H3 Li2 Pd1 in Immm, orthorhombic by DFT (r2SCAN) -> E$_f$ -0.4 eV/atom
LaTeCl in P4/nmm by r2SCAN, of the electrons alone, at long wavelengths -> refr. index 2.726, n$_{max}$ − n$_{min}$ 0.236
F4 In1 O1 Ta1 in P$\bar{1}$, triclinic by hybrid DFT (HSE06) -> calculated minimum vertical gap between the valence and conduction bands 3.21 eV, calculated E$_g$ (with SOC) 2.88 eV
Hf1 Ir2 in P6$_3$/mmc, hexagonal by DFT (PBE) -> magnetization M 0.0 μB per atom
H6 S1 Si3 in P1, triclinic by r2SCAN+rVV10 -> E$_f$ -0.1 eV/atom
Ca1 Cd2 Li1 in Fm$\bar{3}$m, cubic by DFT (PBEsol) -> calculated density 4.90 g/cm3, D(E$_F$) 0.62 per eV per atom
Br4 Cd1 Ni1 in R$\bar{3}$m, rhombohedral by r2SCAN+rVV10 -> E$_f$ -0.8 eV/atom
α-lithium aluminum hydride by r2SCAN+rVV10 -> E$_f$ -0.2 eV/atom; vs experimental value: formation enthalpy -117.2 kJ/mol (298 K)
Zr2BN in Cmcm by DFT (r2SCAN) -> calculated density 6.68 g/cm3, energy above the lowest-energy combination of other phases 36 meV/atom, energy of cohesion 6.95 eV/atom, D(E$_F$) 0.30 per eV per atom
Pt2 Y3 in R$\bar{3}$, rhombohedral by DFT (r2SCAN) -> magnetization M 0.0 μB per atom
Ga1 O1 Sc3 in Pm$\bar{3}$m, cubic by DFT (PBEsol) -> ω$_{log}$ 24.9 meV, twice the first moment of the Eliashberg function α²F(ω) 276 meV²
ZnIn$_2$Se$_4$ (zinc indium selenide) in P6$_3$mc, hexagonal by HSE06+D3 -> cell volume per atom 25 Å^3/atom; vs experimental value: ZnIn2Se4 (I-4): volume 26.60 Å³/atom (diffraction)
Cs2TlSbBr6 in Fm-3m by DFT (r2SCAN) -> m$_h$* along the heaviest direction 0.17 m₀, energy separation between the highest and second-highest valence bands at the VBM k-point 2.03 eV, mean effective mass m* of the heavier charge carrier 0.31 m₀
Sc2 Tc3 Ti1 in P$\bar{3}$m1, trigonal by DFT (PBEsol) -> cell volume per atom 16 Å^3/atom
Sr2AgPI2 in P63/mmc by r2SCAN+rVV10 with independent particles and HSE06's gap, at long wavelengths -> long-wavelength birefringence in the independent-particle approximation 0.266, long-wavelength refractive index (IPA) 2.41
As2 Sr1 Zn2 in P$\bar{3}$m1, trigonal by r2SCAN+rVV10 -> cell volume per atom 22 Å^3/atom
CsSrAsO4 in P21/m by DFT (r2SCAN) -> E$_f$ -2.2 eV/atom
Cd1 O6 Sb2 in P$\bar{3}$1m, trigonal by a calculation of effective masses (r2SCAN on HSE06's structure, without spin-orbit coupling) -> minimum eigenvalue of the hole effective-mass tensor 2.01 m₀, m$_h$* along the heaviest direction 13.95 m₀, energy separation between the highest and second-highest valence bands at the VBM k-point 0.32 eV, minimum CB to CB+1 separation ΔE$_{min}$ around the CBM 4.17 eV, minimum VB1–VB2 splitting over states near the VBM 0.03 eV
Ge1 Mg1 O8 P2 in C2/m, monoclinic by DFT (r2SCAN) -> calculated E$_g$ 4.3 eV
La1 Ru1 in Pnma, orthorhombic by DFT (r2SCAN) -> energy above the lowest-energy combination of other phases 77 meV/atom, D(E$_F$) 0.52 per eV per atom
WO$_3$ (tungsten trioxide) in P6$_3$cm, hexagonal by DFT (r2SCAN) -> magnetization M 0.0 μB per atom
LiPd2Si2 in I4/mmm by PET-OMAD, Reuss's bound at 300 K (on a structure that the potential relaxed and DFT didn't) -> Reuss bulk modulus at 300 K from a machine-learning interatomic potential 83 GPa
Sb2 Sr1 in Fd$\bar{3}$m, cubic, wavelength: 532, thickness: 10 by PBEsol, for the best-conducting or the mean polarisation -> ħω_p of the lowest plasmon (most conductive polarisation or polarisation average) 12.58 eV
Al1 Ir1 Li1 Mg1 in F$\bar{4}$3m, cubic by DFT (r2SCAN) -> electrical resistivity of a square nanowire 8 nm wide at 300 K (r2SCAN) 19.7 μΩ cm